Calculations on Cs (Im-3m) with optB88-vdW yield an average volume per atom of 104.2 A^3/atom. In experiments on it, the volume is 111.66 Å³/atom (78 K, diffraction).
Calculations on Ga₆As₅Sb (Cm, monoclinic) with PET-OMat-S (machine-learned potential) yield an average volume per atom of 24.8 A^3/atom.
Calculations on GaSc₅N₆ (P-6m2, hexagonal) (-1.5% uniaxial deformation along [0001]) with PET-OMat-S (machine-learned potential) yield an average volume per atom of 13.2 A^3/atom.
With DFT-r2SCAN, we obtain for Cd₂HgF₆ (P-3m1, trigonal) ((0001) biaxial strain, ε = +3%) an average volume per atom of 13.8 A^3/atom.
With DFT (LDA), we obtain for ordered SnS₀.₅Se₀.₅ (Pmc2₁, orthorhombic) an average volume per atom of 24.4 A^3/atom.
Calculations on ordered GaP₀.₅As₀.₂₅Sb₀.₂₅ (Cm, monoclinic) with PBEsol+D3(BJ) yield an average volume per atom of 22.4 A^3/atom.
Calculations on insoluble anhydrite (CaSO₄) (-0.8% uniaxial deformation along [100]) with DFT (LDA) yield an average volume per atom of 12.1 A^3/atom. As measured, unstrained CaSO4 (Cmcm) has a volume of 12.72 Å³/atom (diffraction).
With PET-OMAD-S (machine-learned potential), we obtain for cotunnite-type PbF₂ an average volume per atom of 15.8 A^3/atom. In experiments on PbF2 (Pnma), the volume is 15.91 Å³/atom (diffraction).
With DFT-PBE, we obtain for Pt₄Zn₃Ga₃ (P2/m, monoclinic) an average volume per atom of 16.7 A^3/atom.
Calculations on Y3FeGa10 (Pmmm) with DFT-PBE yield an average volume per atom of 19.3 A^3/atom.
With PBE+D3(BJ), we obtain for ordered InSe₀.₅S₀.₅ (Pm, monoclinic) an average volume per atom of 27.8 A^3/atom.
Calculations on Fe6CoPd5 (P4/mmm) with DFT-PBEsol yield an average volume per atom of 12.8 A^3/atom.
With DFT-PBEsol, we obtain for YSc₂InN₄ (P2/m, monoclinic) (+1% uniaxial deformation along [001]) an average volume per atom of 12.5 A^3/atom.
Calculations on ilmenite-type MnSnO₃ (-0.75% uniaxial deformation along [1-100]) with rigid-ion Morse (force field) yield an average volume per atom of 12.1 A^3/atom. When unstrained MnSnO3 (R-3) is measured, the volume is 12.02 Å³/atom (diffraction).
With DFT-PBE, we obtain for Fe2Co2PtNi3 (P4mm) (-1% uniaxial strain along [001]) an average volume per atom of 11.8 A^3/atom.
Calculations on L12 Pt₃Sn (Pm-3m, cubic) with DFT-PBE yield an average volume per atom of 16.9 A^3/atom. As measured, it has a volume of 16.00 Å³/atom (diffraction).
Calculations on PtSi (P2₁3, cubic) with DFT-PBEsol yield an average volume per atom of 14.7 A^3/atom. Measurements on PtSi (Pnma) find a volume of 14.95 Å³/atom (diffraction).
Calculations on MgIrAs₂ (R3m, rhombohedral) with DFT-PBE yield an average volume per atom of 23.9 A^3/atom.
Calculations on LaLu2NbO7 (Cmcm) with MACE-MPA-0 (machine-learned potential) yield an average volume per atom of 13.5 A^3/atom.
Calculations on α-MnS (Fm-3m, cubic) with DFT (LDA) (remark: not the ground state) yield an average volume per atom of 14.7 A^3/atom. In the lab, it shows a volume of 17.82 Å³/atom (diffraction).
Calculations on HfTaTi₂Si₄ (Pmmm, orthorhombic) (P = 3 GPa) with DFT-PBEsol yield an average volume per atom of 14.9 A^3/atom.
Calculations on Ti₃CrCN₃ (Cm, monoclinic) (-1% uniaxial deformation along [001]) with DFT-r2SCAN yield an average volume per atom of 9.4 A^3/atom.
With DFT-PBE, we obtain for alpha-LiAlO₂ (-1% uniaxial deformation along [0001]) an average volume per atom of 8.2 A^3/atom. When unstrained LiAlO2 (P41212) is measured, the volume is 10.52 Å³/atom (diffraction).
With PET-OMAD-S (machine-learned potential), we obtain for GaAl₂ (C2/c, monoclinic) (P = 8 GPa) an average volume per atom of 15.1 A^3/atom.